Calculated properties

| compound | space group | case | method | remark | result | experiment |
|---|---|---|---|---|---|---|
| SnF2 | No. 136 | - | HSE06@PBE | - | calculated E_g 3.65 eV | - |
| SnZrS4 | P3m1 | - | rVV10 | - | calculated E_g 0.84 eV | - |
| AsTe | No. 225 | -1% biaxial strain in the (001) plane | DFT-PBEsol | - | crystallographic density D_x 6.822 g cm⁻³; average nearest-neighbor distance 2.896 Å; minimum distance from Te to its nearest neighbors 2.896 Å; longest Te–neighbour distance in the first coordination sphere 2.939 Å; (001) out-of-plane strain 0.470 % | - |
| WMoGeSi3 | No. 8 | +1% biaxial strain in the (001) plane | DFT-PBEsol | - | longest Mo–neighbour distance in the first coordination sphere 2.691 Å; (001) out-of-plane strain -0.469 % | - |
| β-Zn2V2O7 | C2/m | +3% biaxial strain in the (010) plane | DFT-PBEsol | - | average electron effective mass 1.28 m₀ | - |
| Sr4CuCoN4 | C2/m | +1% biaxial strain in the (001) plane, other dimensions held | PET-MAD-S 1.6 (machine-learned potential) | - | strain energy per atom 1.936 meV atom⁻¹; average in-plane stress (tensile positive) 1.667 GPa | - |
| CaCd2As2 | No. 164 | -0.5% biaxial strain in the (0001) plane | SevenNet-0 (machine-learned potential) | - | mean atomic volume 24.9 Å^3/atom | unstrained CaCd2As2 (P-3m1): volume 23.99 Å³/atom (diffraction) |
| W6PtCo | No. 200 | on the lattice of W6PtAl | DFT-PBEsol | doubtful | largest local spin magnetic moment μ_spin 1.240 Bohr magnetons | - |
| 1T-PtSe2 | No. 164 | +1.2% uniaxial strain along [1-100] | PBE+D3(BJ) | without LO-TO splitting | top zone-centre optical mode 215 cm⁻¹ | - |
| monoclinic LiYO2 | P21/c | +2.4% biaxial strain in the (001) plane | PET-OMat-S (machine-learned potential) | - | mean atomic volume 13.5 Å^3/atom | unstrained LiYO2 (P21/c): volume 12.87 Å³/atom (diffraction) |
| Eu4Ir7As6 | Im-3m | - | PBE+U | - | largest local spin magnetic moment μ_spin 6.650 Bohr magnetons | - |
| ZrTaNbSi6 | No. 3 | - | DFT-PBEsol | - | mean atomic volume 14.9 Å^3/atom | - |